{"compound": "TiWC2", "space_group": "R-3m, #166", "method": "LDA", "remark": "without LO-TO splitting", "maximum zone-center phonon frequency (no LO-TO splitting) [1/cm]": 734}
{"compound": "In4Al3P3As4", "space_group": "R3m", "system": "+1% biaxial strain in the (0001) plane", "method": "PET-OMat-S (machine-learned potential)", "average volume per atom [Å3/atom]": 25.9}
{"compound": "GeSe2", "system": "atomically thin sheet", "method": "PBE+SOC", "IP [eV]": 4.93}
{"compound": "ordered Ga0.5Al0.5N", "space_group": "P3m1, #156", "method": "PBE+D3(BJ)", "formation energy per atom [eV per atom]": -1.02}
{"compound": "CoNiF4", "space_group": "Cmmm, #65", "method": "PBE0", "calculated bandgap energy [eV]": 5.49}
{"compound": "fcc Ag", "expt.": "volume = 17.05 Å³/atom (293 K, diffraction)", "method": "PBEsol", "average volume per atom [Å3/atom]": 16.6}
{"compound": "Ge2Si", "space_group": "P3m1", "method": "PET-OMat-S (machine-learned potential)", "C44 [GPa]": 44.37, "Poisson's ratio (Voigt–Reuss–Hill average)": 0.202, "Vickers hardness (empirical model) [GPa]": 7.505, "vL (polycrystal) [km/s]": 5.595, "vt (polycrystal) [km/s]": 3.418, "θD from the mean sound velocity [K]": 397.7}
{"compound": "bcc Ta", "expt.": "bulk modulus = 196.3 GPa", "method": "PBE", "bulk modulus [GPa]": 195}
{"compound": "1T-HfSe2", "space_group": "P-3m1", "expt.": "a = 3.75, c = 6.16 Å (X-ray diffraction), density = 7.46 g/cm³", "method": "PBE+D3(BJ)", "cell length a [Å]": 3.713, "c-axis lattice parameter [Å]": 6.081, "mass per unit volume [g/cm3]": 7.694, "nearest-neighbor distance averaged over all atoms [Å]": 2.666, "smallest first-neighbour distance of hafnium [Å]": 2.666, "largest Hf–ligand distance in the first coordination shell [Å]": 2.666}
{"compound": "zinc-blende AlP", "space_group": "F-43m, #216", "method": "r2SCAN+D3(BJ)", "average volume per atom [Å3/atom]": 20.3}
{"compound": "V2Mo2O11", "space_group": "R-3m, #166", "method": "SevenNet-l3i5+D3(BJ) (machine-learned potential)", "average volume per atom [Å3/atom]": 14.4}
{"compound": "Ba2TiSnO6", "space_group": "P4/mmm", "method": "r2SCAN", "formation energy per atom [eV per atom]": -2.97}
{"compound": "In2AlN3", "space_group": "Cmc21, #36", "system": "-2.4% (100) biaxial strain", "method": "PBE", "calculated bandgap energy [eV]": 1.00}
{"compound": "10H-ZnS", "system": "P63mc symmetry prior to optimization", "expt.": "ZnS (F-43m): formation enthalpy = -205.98 kJ/mol (298 K, more stable of two crystalline forms)", "method": "r2SCAN", "formation energy per atom [eV per atom]": -0.98}
{"compound": "SrZrO3", "space_group": "Imma, #74", "system": "-2.4% (001) biaxial strain", "expt.": "unstrained SrZrO3 (Pnma): volume = 13.79 Å³/atom (diffraction)", "method": "PBE", "average volume per atom [Å3/atom]": 13.7}
{"compound": "NbRu4MoC6", "space_group": "P-6m2, #187", "system": "+1.5% [0001] uniaxial strain", "method": "PBEsol", "cell length a [Å]": 2.881, "c-axis lattice parameter [Å]": 16.72, "mass per unit volume [g/cm3]": 9.195, "nearest-neighbor distance averaged over all atoms [Å]": 2.146, "smallest first-neighbour distance of ruthenium [Å]": 2.121, "largest Ru–ligand distance in the first coordination shell [Å]": 2.196}